DFT results

DFT (PBEsol) predicts that B4AsPN2 (P-42m) has an elastic modulus C44 of 224.7 GPa, a Hill-averaged Poisson ratio of 0.157, a calculated Vickers hardness (empirical relation) of 29.33 GPa, a longitudinal wave velocity of the polycrystalline aggregate of 10.82 km/s, a S-wave velocity of the polycrystalline material of 6.903 km/s and an elastic-constant Debye temperature TD of 1085 K.

CHGNet 0.3.0 (machine-learned potential) gives TaV₂MoO₆ (tantalum vanadium molybdenum oxide) (R3) (under uniaxial strain of +1% in the [0001] direction, other dimensions fixed) (remark: doubtful: it relaxed to a cell whose proportions differ from the given one's by over 8%) a total energy per atom referenced to zero strain of 0.449 meV/atom and a σ_uniaxial (tensile > 0) of 1.224 GPa.

LAK predicts that W (Im3̄m) has a bulk modulus B of 308 GPa. In experiments on it, the bulk modulus is 323.2 GPa (298 K, isothermal).

r2SCAN+rVV10 gives BiMnS₃ (bismuth manganese sulfide) (C2/m) (+2.25% isotropic strain within the (010) plane) a computed min. direct gap of 0.931 eV.

PBE+D3(BJ) gives Mo2Se3Te (P3m1) (-1% uniaxial strain along [11-20]) (remark: without LO-TO splitting) an ω_max(Γ) of 344 cm⁻¹.

r2SCAN meta-GGA predicts that AsGa₂P (P3m1) has a computed band-gap energy of 1.3 eV. In experiments on AsGa2P (alloy, F-43m), the band gap is 2.0 eV (300 K).

PBE+D3(BJ) predicts that TiPtS₄ (titanium platinum sulfide) (P3m1) has a lowest optical phonon frequency at Γ (imaginary shown as negative) of 31.49 cm⁻¹.

r2SCAN meta-GGA gives cubic LaAlO3 (Pm-3m) (-1% biaxial strain in the (111) plane) a lowest optical phonon frequency at Γ (imaginary shown as negative) of 157.2 cm⁻¹.

MACE-MPA-0 (machine-learned potential) predicts that Ba₃Zr₂O₇ (barium zirconium oxide) (I4/mmm) has a volume of 17 Å³/atom.

DFT (PBEsol) gives a sheet of Ga2SeS (remark: without LO-TO splitting) an ω_max(Γ) of 346 cm⁻¹.

PET-OMat-S (machine-learned potential) predicts that PbCaTi2O6 (P4/mmm) (at 3 GPa) has a volume of 12 Å³/atom.

DFT (PBE) predicts that Nb₃N₂ (niobium nitride) (R3̄m) (+1% isotropic strain within the (0001) plane) has a computed band-gap energy of 0.0 eV.

PET-OMat-S (machine-learned potential) predicts that Fe₄GaS₈ (iron gallium sulfide) (F4̄3m) (remark: not the ground state) has an arithmetic mean of the Voigt and Reuss shear moduli of 34.98 GPa, a VRH-averaged elastic modulus E of 87.24 GPa, an elastic modulus C11 of 92.55 GPa, an elastic modulus C12 of 39.99 GPa, an elastic modulus C44 of 42.35 GPa and a Hill-averaged Poisson ratio of 0.247.

DFT (PBEsol) gives O₇ScSi₂Y (C2) (+0.8% isotropic strain within the (100) plane) a harmonic mean of the directional hole effective masses of 2.672 m_e, a total energy per atom referenced to zero strain of 0.859 meV/atom and a mean in-plane normal stress in the tension-positive convention of 1.580 GPa.

PET-OMat-S (machine-learned potential) predicts that intermetallic CoPtNi₂ (R3̄m) has a bulk modulus B of 211 GPa.

revPBE gives CrNbC₂ (chromium niobium carbide) (P4/mmm) a bulk modulus B of 247 GPa.

DFT (PBEsol) predicts that SrTiO₃ (strontium titanium oxide) (Amm2) (at a pressure of 4.5 GPa) has a volume of 12 Å³/atom. In the lab, SrTiO3 (Pm-3m) at ambient pressure shows a volume of 11.85 Å³/atom (diffraction).

DFT (PBEsol) predicts that SiGe (Pmma) (at 1.5 GPa) has a maximum first-shell bond length around silicon of 2.393 Å and a volumetric change of -1.741 %.

DFT (PBEsol) gives In₂GaAlSb₄ (indium gallium aluminum antimonide) (Pm) a bulk modulus B of 46 GPa.

DFT (PBE) gives Zr (Fm-3m) a volume of 23 Å³/atom. Experiment gives Zr (Im-3m) a volume of 23.72 Å³/atom (diffraction).

DFT (PBEsol) gives LuAgZnP₂ (lutetium silver zinc phosphide) (P3m1) (uniaxial [0001] strain of +1%) a total energy per atom referenced to zero strain of 0.653 meV/atom and a σ_uniaxial (tensile > 0) of 1.191 GPa.

PET-MAD-S 1.6 (machine-learned potential) predicts that Zr2CN (Pnma) has a volume of 13 Å³/atom.

PET-OMat-S (machine-learned potential) gives Cu₅S₄Se (R3m) a formation enthalpy of -0.2 eV/atom.

DFT (PBEsol) gives intermetallic Li₂HfTa (Pmm2) a formation enthalpy of 0.4 eV/atom.

MACE-MPA-0 (machine-learned potential) gives Ti3Cu2Al2 (I4mm) (-3% biaxial strain in the (001) plane) a volume of 15 Å³/atom.

SevenNet-0 (machine-learned potential) predicts that In₂AlGaS₆ (indium aluminum gallium sulfide) (P6̄m2) has a bulk modulus B of 72 GPa.

DFT (PBEsol) predicts that MgZn₃S₄ (magnesium zinc sulfide) (P3m1) has a lowest optical phonon frequency at Γ (imaginary shown as negative) of 51.52 cm⁻¹, an orientationally averaged electronic relative permittivity εr,∞ of 5.517, a direction-averaged n(0) of 2.349 and an optical birefringence (extraordinary minus ordinary) of -0.019.

DFT (PBEsol) predicts that In₂Al₃As₅ (indium aluminum arsenide) (I4̄m2) (shear strain of +0.75% between the [100] and [001] directions) has a total energy per atom referenced to zero strain of 0.190 meV/atom and a stress in shear of 0.328 GPa.

r2SCAN meta-GGA predicts that Mo₃C (molybdenum carbide) (Pnma) has a volume of 13 Å³/atom.

TPSS gives Pb₂ZrRuO₆ (lead zirconium ruthenium oxide) (I4mm) a magnetic moment per atom of 0.2 μB per atom.

WC gives CdP₂ (cadmium phosphide) (I4₁22) a CBM effective mass of 0.33 m_e.

r2SCAN+D3(BJ) gives Br₂F₂Sn (Cmmm) (+1.2% isotropic strain within the (010) plane) a volume of 28 Å³/atom.